[DFT-PBEsol] Fe3Ni3Au2 (P2/m) (remark: doubtful: it includes the strain energy of another functional's geometry): E_form = 0.17 eV/atom
[DFT-PBEsol] Sc5InN6 (No. 10), point defect C_N (site 3 of 4), site fraction 1/12 (remark: doubtful): net μ_spin per cell = 0.142 μ_B, largest on-site spin moment = 0.049 μ_B
[MACE-MPA-0 (machine-learned potential)] Ge3Sn3N8 (No. 6): transverse sound velocity vt of the polycrystalline aggregate = 2.824 km/s, Debye temperature derived from elastic moduli = 385.5 K
[DFT-PBEsol] RuCoPtNi (No. 99), point defect Cu_Co, x_Cu = 25% (remark: doubtful): DOS within ~0.4 eV of EF = 1.350 states/eV per atom, net μ_spin per cell = 2.03 μ_B, largest on-site spin moment = 0.968 μ_B
[DFT-PBEsol] Ca2AgZn (Amm2): DOS within ~0.2 eV of EF = 0.664 states/eV per atom, Fermi velocity averaged over the Fermi surface = 4.703 10⁵ m/s, G_Hill = 15.97 GPa, polycrystalline Young's modulus (Hill) = 41.95 GPa, isotropic Poisson ratio (VRH) = 0.314, longitudinal wave velocity of the polycrystalline aggregate = 3.793 km/s
[r2SCAN+rVV10] MoGeSi (No. 43): DOS within ~0.2 eV of EF = 0.236 states/eV per atom
[DFT-PBEsol] ScAl2N3 (Cmc21) (remark: doubtful: the cell and its end members may not have kept one structure): excess enthalpy over a mechanical mixture of P63mc AlN and P63mc ScN = 82.10 meV/atom
[DFT-PBEsol] beta-Mg2P2O7 (1 1 0), slab thickness = 10.0 Å: calculated bandgap = 4.97 eV
[DFT-PBE] Ti4C3N (11-20) (No. 166), slab thickness = 6.1 Å: E_surf = 3.33 J m-2
[DFT-PBE] MgCdSn2O6 (R3), neutral O interstitial, 40-atom cell, from the pure elements: formation energy = 1.76 eV
[PBE+D3(BJ)] InSbSeTe2 (No. 160): E_form = -0.21 eV/atom
[DFT-HSE06] Ge2SSe (No. 26), two-dimensional (2D) nanosheet, 1 layer thick (remark: doubtful): VBM depth below vacuum = 5.09 eV; vs experiment: Ge2SSe (alloy, Pnma): ionisation energy = 5.6 eV (XPS)
[LAK] alpha-quartz SiO2 (0001) (No. 154), slab thickness = 7.4 Å: VBM depth below vacuum = 8.82 eV; vs experiment: SiO2 (amorphous): ionisation energy = 9.4 eV
[DFT (LDA)] Pb5S4Se (No. 12) (remark: doubtful: the gap is so narrow that the bands may be inverted): hole eff. mass (directional harmonic avg.) = 0.105 mₑ
[DFT-PBE] Sn2TiSiO8 (No. 6): mean Si–neighbor distance (6 nearest neighbors) = 1.867 angstrom, mean Ti–neighbor distance (6 nearest neighbors) = 1.988 angstrom
[PET-OMat-S (machine-learned potential)] ZrTiSi2 (Pmn21) (remark: without LO-TO splitting): maximum zone-center phonon frequency (no LO-TO splitting) = 410 1/cm
[r2SCAN+SOC] TiGa3 (Pm-3m), (111) surface, 9.1 Å film: vacuum work function = 4.33 eV
[AM05] BaSrTi2O6 (No. 8), point defect V_Ti[0] (site 1 of 2), cell size N_atoms = 30: net μ_spin per cell = 3.999 μ_B, largest on-site spin moment = 0.634 μ_B
[r2SCAN+rVV10] In3NP2 (P3m1), (11-20) surface, 7.9 Å film: VBM depth below vacuum = 5.42 eV
[DFT (LDA)] Fe3CoPdNi (Amm2): DOS within ~0.2 eV of EF = 0.903 states/eV per atom, spin polarization near the Fermi level = -46.12 %, largest on-site spin moment = 2.698 μ_B
[PBE+D3(BJ)] tetragonal BiOCl: static k value = 41.2
[DFT-PBEsol] Na3As-type Na3Sb: calculated minimum direct band gap = 0.418 eV; vs experiment: band gap = 1.1 eV (hexagonal, n-type photocathode)
[DFT-r2SCAN] SrZrO2 (11-20) (No. 160), slab thickness = 7.3 Å: VBM depth below vacuum = 2.63 eV
[DFT-PBEsol] TaWN2 (P3m1), (11-20) surface, 9.1 Å film (remark: doubtful: the cells may differ in a second way, such as a distortion that only some of them made, so their differences needn't come from the stated change): average nearest-neighbor distance = 1.995 angstrom, smallest interatomic separation = 1.894 angstrom
[SCAN] MoVTe4 (No. 187), point defect Sb_Te (next to 3 Mo), x_Sb = 25%: DOS within ~0.4 eV of EF = 0.551 states/eV per atom, spin polarization near the Fermi level = -1.35 %, net μ_spin per cell = 0.933 μ_B, largest on-site spin moment = 1.163 μ_B
[DFT-PBE] YLuTa2O8 (No. 3): average volume per atom = 12.5 Å3/atom
[DFT-PBEsol] NaCl-type AgI, point defect S_I, x_S = 25%: length of lattice vector a = 5.801 angstrom, ⟨d⟩ from the doped site to its 6 NNs = 2.901 angstrom, change in cell volume per atom = -8.920 %
[DFT-r2SCAN] SnGe (No. 156), point defect P_Ge (site 2 of 3), site fraction 1/12: DOS within ~0.4 eV of EF = 0.181 states/eV per atom
[vdW-DF-cx] Fe2As (P4/nmm), Pt substituting for Fe (12-fold site), 1 in 16: DOS within ~0.4 eV of EF = 0.934 states/eV per atom, spin polarization near the Fermi level = -25.44 %, net μ_spin per cell = 35.43 μ_B, largest on-site spin moment = 2.691 μ_B
[DFT-PBEsol] MgCd2ZnHg2O6 (Cm): theoretical density = 7.480 g/cm3, average nearest-neighbor distance = 2.063 angstrom, length of lattice vector a = 13.08 angstrom, lattice constant b = 3.445 angstrom, cell parameter along the c axis = 8.269 angstrom, lattice angle β of the conventional cell = 104.7 °
[DFT-PBE] KHg2 (Imma), (110) surface, 9.0 Å film: average nearest-neighbor distance = 3.296 angstrom, slab thickness d between the centres of the outermost atoms = 8.325 angstrom, smallest interatomic separation = 3.096 angstrom
[WC] In4TeSe2S (No. 156), point defect V_In[0] (site 1 of 4), cell size N_atoms = 32: calculated HOMO-LUMO energy gap ΔEHL = 0.000 eV